Experiment gives undoped Cu3Se4Ta (P-43m) a band gap of 2.43 eV (powder, optical absorption).
Task: estimate the r²SCAN result for a neutral missing selenium atom in sulvanite-type Cu3Se4Ta (32-atom simulation cell).
Answer: computed largest energy gap near the Fermi level 1.517 eV and computed energy separation between the highest filled and lowest empty states 1.517 eV

Task: estimate the PBE0 result for Ga3InSe3Te [P3m1, no. 156].
Answer: computed largest energy gap near the Fermi level 1.300 eV and computed energy separation between the highest filled and lowest empty states 1.300 eV